DFT results

According to r²SCAN+U, KPdCrF$_{6}$ in P4$_{2}$/mmc has a computed direct band gap of 2.29 eV. At the HSE06 hybrid DFT level, NaBaSb in P63/mmc shows a computed direct band gap of 1.23 eV. At the r2SCAN meta-GGA level, NaAuHfF$_{6}$ in P$\bar{6}$ shows a computed direct band gap of 2.48 eV. According to DFT (PBE), IrF$_{6}$ in Im$\bar{3}$m has a computed direct band gap of 1.14 eV. According to HSE06 hybrid DFT, NaLiTiO$_{3}$ in C2/c has a computed direct band gap of 5.35 eV. At the HSE06 hybrid DFT level, Tl$_{4}$Ba$_{3}$O$_{5}$ in R$\bar{3}$m shows a computed direct band gap of 2.68 eV. At the r²SCAN+rVV10 level, Rb$_{3}$GdCl$_{6}$ in P2$_{1}$/c shows a computed direct band gap of 4.50 eV. At the HSE06 hybrid DFT level, tetragonal BaO$_{2}$ in I4/mmm shows a computed direct band gap of 3.72 eV, a ρ of 5.66 g/cm³ and a formation energy with respect to competing phases of -205 meV atom⁻¹. In experiments on BaO2 (I4/mmm), the density is 5.43 g/cm³ (tetragonal). At the HSE06 hybrid DFT level, Mg$_{2}$AlF$_{7}$ in Cm shows a computed direct band gap of 8.61 eV, a ρ of 2.96 g/cm³ and a formation energy with respect to competing phases of 93 meV atom⁻¹. At the HSE06 hybrid DFT level, BaAlSiH in P3m1 shows a computed direct band gap of 1.66 eV, a ρ of 3.83 g/cm³ and a formation energy with respect to competing phases of -72 meV atom⁻¹. According to HSEsol, Ba$_{5}$Al$_{16}$S$_{29}$ in P1 has a computed direct band gap of 3.69 eV, a ρ of 2.99 g/cm³ and a formation energy with respect to competing phases of 48 meV atom⁻¹. At the HSE06 hybrid DFT level, MgAl$_{2}$Se$_{4}$ in R$\bar{3}$m shows a computed direct band gap of 2.08 eV, a ρ of 3.67 g/cm³ and a formation energy with respect to competing phases of 28 meV atom⁻¹. At the r²SCAN+U level, CaTaMoO$_{6}$ in P2$_{1}$ shows a computed direct band gap of 1.29 eV. According to HSE06 hybrid DFT, Cd4SbI5 in Cm has a computed direct band gap of 2.37 eV. At the HSE06 hybrid DFT level, Al$_{2}$CrMoO$_{6}$ in R3 shows a computed direct band gap of 3.94 eV and a ρ of 5.21 g/cm³. According to HSE06+D3, chalcopyrite CuInTe$_{2}$ has a computed direct band gap of 1.21 eV, a ρ of 6.21 g/cm³ and a formation energy with respect to competing phases of -36 meV atom⁻¹. In experiments on it, the band gap is 0.95 eV and the density is 6.1 g/cm³ (chalcopyrite). According to HSE06 hybrid DFT, Nd(OH)$_{2}$Cl in P2$_{1}$/m (remark: 4f levels left out) has a computed direct band gap of 6.46 eV. According to r²SCAN+rVV10, BaS$_{2}$O$_{3}$ in P$\bar{1}$ has a computed direct band gap of 4.09 eV. At the HSEsol level, Fr2TlScCl6 in P21/c shows a computed direct band gap of 4.72 eV, a computed fundamental gap including spin–orbit effects of 4.52 eV, a ρ of 4.54 g/cm³ and a formation energy with respect to competing phases of -3 meV atom⁻¹. At the DFT (PBE) level, AgBi$_{3}$S$_{5}$ in C2/m shows a computed direct band gap of 0.48 eV. Experimentally, AgBi3S5 (C2/m) has a band gap of 0.6 eV (polycrystal, 295 K, diffuse reflectance absorption edge). According to HSE06 hybrid DFT, Tl$_{2}$Cu$_{3}$GaSe$_{4}$ in P4$_{2}$/mcm has a computed direct band gap of 0.93 eV. According to HSE06 hybrid DFT, KTlAu2I4 in I422 has a computed direct band gap of 3.46 eV. According to HSE06 hybrid DFT, IrVO$_{4}$ in Pc has a computed direct band gap of 0.71 eV. According to r²SCAN+rVV10, Tl$_{2}$PtI$_{6}$ in P4/mnc has a computed direct band gap of 0.92 eV.